Computed values

Within HSE06+D3, GaIS (Pca2₁) is found to have a mean atomic volume of 29 Å³ per atom.

H₃LiPd (Pm-3m) was studied in r²SCAN, where its mean atomic volume equals 8 Å³ per atom.

Within r2SCAN+rVV10, KSrPSe3S (Pnma) is found to have a mean atomic volume of 29 Å³ per atom.

Li15Cu8Si8 (F-43m) was studied in r²SCAN, where its mean atomic volume equals 12 Å³ per atom.

B2 rhodium monosilicide was studied in PBEsol, where its mean atomic volume equals 13 Å³ per atom. When RhSi (P21/c) is measured, the volume is 13.04 Å³/atom (diffraction).

Within r2SCAN+rVV10, ZnCl2 (R-3m) is found to have a mean atomic volume of 21 Å³ per atom. Experimentally, ZnCl2 (P21/c) has a volume of 25.33 Å³/atom (diffraction).

Within r2SCAN+rVV10, KLiMnTe₂ (I-4m2) is found to have a mean atomic volume of 29 Å³ per atom.

FeGa4As4Se (Cm) was studied in r2SCAN+rVV10, where its mean atomic volume equals 22 Å³ per atom.

KNaSO4 (P3) was studied in r²SCAN, where its mean atomic volume equals 14 Å³ per atom. In experiments on KNaSO4 (P3m1), the volume is 13.96 Å³/atom (diffraction).

Within PBEsol, H₄RhY (Cmcm) is found to have a mean atomic volume of 9 Å³ per atom.

AsIrSc (Pnma) was studied in r²SCAN, where its mean atomic volume equals 16 Å³ per atom.

Cu2CdGeO4 (C222) was studied in HSE06, where its mean atomic volume equals 16 Å³ per atom.